Computed values

r2SCAN+rVV10 predicts that RuTeCl in C2/m has a calculated band gap E$_{g}$ of 0.00 eV. HSE12 gives Cs$_{2}$Cd$_{2}$PBi in P4mm a calculated band gap E$_{g}$ of 0.64 eV. BEEF-vdW predicts that TaWC$_{2}$ in Imm2 (on the lattice of TaWN2) has a calculated band gap E$_{g}$ of 0.00 eV. GW (G₀W₀@r2SCAN) predicts that Mg$_{3}$BeZn$_{2}$S$_{6}$ in Cm has a calculated band gap E$_{g}$ of 4.82 eV. RS-DDH predicts that Zn$_{2}$ScPN$_{4}$ in I$\bar{4}$ has a calculated band gap E$_{g}$ of 3.52 eV. DD-PBE0 gives C$_{5}$H$_{11}$NO$_{2}$ in P2$_{1}$/c (at 2 GPa) a calculated band gap E$_{g}$ of 9.74 eV. DFT-PBEsol predicts that W$_{2}$Ru$_{2}$Cu$_{3}$Ni in Fmmm has a calculated band gap E$_{g}$ of 0.00 eV. DFT-HSE06 predicts that SnPb7Se4Te4 in Pm has a calculated band gap E$_{g}$ of 0.73 eV. HSE06+D3 gives kawazulite (Bi$_{2}$Te$_{2}$Se) (+1.5% uniaxial strain along [1-100]) a calculated band gap E$_{g}$ of 0.56 eV. Experiment gives unstrained Bi2Te2Se (kawazulite, rhombohedral tetradymite-type, R-3m) a band gap of 0.28 eV (295 K, infrared transmission). DFT-HSE06 predicts that FePd$_{2}$Se$_{2}$ in Ibam (-2.4% uniaxial strain along [010]) has a calculated band gap E$_{g}$ of 0.00 eV. DFT-HSE06 gives IrAuS$_{4}$ in P2/m (+0.75% biaxial strain in the (001) plane) a calculated band gap E$_{g}$ of 1.19 eV. DFT-PBEsol gives Ba2SiS4 in Ama2 (on the lattice of Sr2SiS4) a calculated band gap E$_{g}$ of 2.77 eV.